Simulation summary

Formula, Space group, Case, Method, Remark, Result, observed
VNbO₄ (vanadium niobium oxide), "Cmmm, orthorhombic", -, GGA-PBE, -, unit-cell parameter a 6.624 angstrom; lattice parameter b 6.733 angstrom; lattice constant c 3.000 angstrom; density ρ 5.160 g/cc; mean distance to the closest neighbouring atom 2.000 angstrom, -
Nb2W3C2N3, Pm, -, LDA, -, V/N 10 A^3/atom, -
MnFeGa₄O₈ (manganese iron gallium oxide), "F-43m, cubic", -, r²SCAN, not the ground state, magnetic moment 0.6 Bohr magnetons per atom, -
defect chalcopyrite Al₂CdTe₄, "I-4, tetragonal", -, GLLB-SC, -, calculated smallest direct gap 2.741 eV, -
Eu₃Rh₄Si₁₆ (europium rhodium silicide), "I4/mmm, tetragonal", -, PBE+U, -, maximum local spin moment 6.710 μ_B, -
Zn3Sb2O8, P21/c, -, MACE-MPA-0 (machine-learned potential), -, formation enthalpy -1.4 eV per atom, -
TiFe₆Ge₆ (titanium iron germanide), "P6/mmm, hexagonal", -, GGA-PBEsol, -, magnetic moment 0.8 Bohr magnetons per atom, -
Li₆MoO₆ (lithium molybdenum oxide), "R-3, rhombohedral", -, PET-MAD-S 1.6 (machine-learned potential), -, bulk modulus B_0 94 GPa, -
Cr₂Mo₂CN₃, "P-6m2, hexagonal", "P-6m2-ordered, unlike-pair fraction 15%", r²SCAN, doubtful: it includes the strain energy of another functional's geometry, total energy with respect to the P3m1-ordered phase 20.09 meV per atom, -
HfSSe, "P3m1, trigonal", -, HSEsol, -, calculated band gap 1.4 eV, -
Zn₅HgSTe₅, "P3m1, trigonal", -, Stillinger-Weber (force field), -, Voigt–Reuss–Hill shear modulus 21.05 GPa; Young's modulus (Voigt–Reuss–Hill average) 56.35 GPa; C11 86.22 GPa; C12 45.99 GPa; C13 41.59 GPa; C33 93.11 GPa, -
SnMg₂SiN₄, "I-4, tetragonal", +1.6% axial strain in the [001] direction, r²SCAN, -, calculated band gap 2.6 eV, -
rhombohedral GeSe, -, -, LDA (VWN), -, calculated band gap 0.4 eV, "GeSe (orthorhombic, Pnma): band gap 1.16 eV"
Pd-In compound Pd₂In, "P6₃/mmc, hexagonal", -, LDA, -, formation enthalpy -0.5 eV per atom, "Pd2In (Pnma): formation enthalpy -181.2 kJ/mol (powder, 320 K, liquid-tin solution calorimetry)"
SrAg2Ge2, I4/mmm, -, r²SCAN, -, formation enthalpy -0.4 eV per atom, -
Cr₂MnP₃ (chromium manganese phosphide), "P-3m1, trigonal", -, SevenNet-0 (machine-learned potential), doubtful: it relaxed to a cell whose proportions differ from the given one's by over 8%, Voigt–Reuss–Hill shear modulus 67.18 GPa; Young's modulus (Voigt–Reuss–Hill average) 177.1 GPa; C11 193.2 GPa; C12 111.6 GPa; C13 162.9 GPa; C33 299.5 GPa, -